{"formula": "Lu4Pd3", "sg": "I4/mmm, tetragonal", "case": "compare: mixture", "xc": "LDA", "volume in LDA [Å³ per atom]": 20.07, "formation energy in LDA [eV per atom]": -0.764}
{"formula": "spinel MgRh2O4", "case": "compare: mixture", "xc": "LDA", "volume in LDA [Å³ per atom]": 10.76, "formation energy in LDA [eV per atom]": -1.549, "lab value": "volume = 11.08 Å³/atom (diffraction)"}